Simulation summary

| formula | space group | case | theory | remark | result | experimental value |
|---|---|---|---|---|---|---|
| monoclinic ZrO2 | P21/c | -4.5% biaxial strain in the (001) plane, other dimensions held | PBEsol | - | calculated band gap 3.79 eV | unstrained ZrO2 (P21/c): band gap = 5.5 eV |
| In3GaO6 | R3 | -1% biaxial strain in the (0001) plane | PBEsol | - | calculated smallest direct gap 1.465 eV | - |
| Ti₃NbSi₄ | Pmmm | - | PET-OMAD-S (machine-learned potential) | - | bulk modulus 139 GPa | - |
| Ga2MnSi | Fm-3m | on the lattice of Ni2MnSi | PBE | - | density of states within about 0.2 eV of the Fermi level 0.783 states/eV per atom; mean Fermi velocity 4.126 10⁵ m/s; spin polarisation near the Fermi level -14.41 %; largest spin moment on one atom 0.513 μB | - |
| TlAg₂Li | I4/mmm | - | PBE | doubtful | mean Fermi velocity 10.73 10⁵ m/s | - |
| WHfO₄ | Pc | - | PBE | - | formation energy -2.57 eV/atom | - |
| Na₃CsS₂ | C2/m | lattice fixed to that of CsAg₃S₂ | PBEsol | - | calculated smallest direct gap 2.052 eV | - |
| Mn5InO7 | P63/mmc | - | PBE+U | - | largest spin moment on one atom 4.570 μB | - |
| MgGaScO4 | Imma | - | MACE-MPA-0+D3(BJ) (machine-learned potential) | - | shear modulus (Hill average) 72.34 GPa; Young's modulus (Hill average) 189.2 GPa | - |
| Sn₃SiO₈ | R3̄ | - | PBE | without LO-TO splitting | highest zone-center phonon frequency 674 cm-1 | - |
| Fe4PtNi3 | C2/m | +2% biaxial strain in the (001) plane | PBE | - | density of states within about 0.2 eV of the Fermi level 0.617 states/eV per atom; spin polarisation near the Fermi level -45.68 %; largest spin moment on one atom 2.704 μB | - |
| NbMoC | P4/nmm | - | WC | - | density of states within about 0.2 eV of the Fermi level 0.522 states/eV per atom | - |
| NiZrSi₂ | Pmn2₁ | -0.5% isotropic strain within the (010) plane | PBEsol | - | longest distance from Ni to its first shell of neighbours 2.590 Å; strain normal to the (010) plane 0.517 % | - |
| HfZrPb₂O₆ | Amm2 | - | PBEsol | - | formation energy -2.55 eV/atom | - |
| Ru₂SnPb₃O₉ | P4/mmm | -1% isotropic strain within the (100) plane | PBEsol | - | lattice constant c 11.84 Å; density 9.622 g/cm³; mean distance to the nearest neighbour 2.120 Å; shortest distance from Sn to its first shell of neighbours 1.971 Å; longest distance from Sn to its first shell of neighbours 2.056 Å; strain normal to the (100) plane 0.854 % | - |
| W2MoS5Se | - | sheet, +1% uniaxial strain along a shortest lattice vector | GLLB-SC | - | calculated smallest direct gap 2.305 eV | - |
| Ga₄TeSe₂S | P3m1 | ordering with P3m1 symmetry, 25% of pairs unlike | PBE+D3(BJ) | - | lattice constant a 3.813 Å; lattice constant c 15.84 Å; density 4.967 g/cm³; mean distance to the nearest neighbour 2.467 Å | - |
| WNbSi₄ | Cmmm | - | r2SCAN | - | density 7.704 g/cm³; mean distance to the nearest neighbour 2.649 Å; lattice constant a 4.585 Å; lattice constant b 7.980 Å; lattice constant c 4.584 Å; mean distance from the Nb site to its 10 nearest neighbours 2.652 Å | - |
| PbSiS₃ | R3c | -1% uniaxial strain parallel to [0001] | PBEsol | - | mean transverse strain 0.215 % | - |
| VZrTi₂Si₄ | Pmmm | - | revTPSS | - | volume 14.6 Å³/atom | - |
| SnCSi | C2/m | - | PET-OMat-S (machine-learned potential) | - | volume 17.4 Å³/atom | - |
| Hf₄CN₃ | Pm3̄m | external pressure of 7.5 GPa | PET-OMat-S (machine-learned potential) | - | shear modulus (Hill average) 167.6 GPa; Young's modulus (Hill average) 419.0 GPa; elastic constant C11 599.1 GPa; elastic constant C12 119.2 GPa; elastic constant C44 131.4 GPa; Poisson's ratio (Hill average) 0.250 | - |
| Li₂AuAsSe₄ | P4̄2m | lattice fixed to that of AuLi₂AsS₄ | PBEsol | - | mean distance to the nearest neighbour 2.345 Å; mean distance from the Se site to its 4 nearest neighbours 2.367 Å | - |
| In₂AsSb | C222 | -1.5% uniaxial strain parallel to [100] | PBEsol | - | volume 24.3 Å³/atom | - |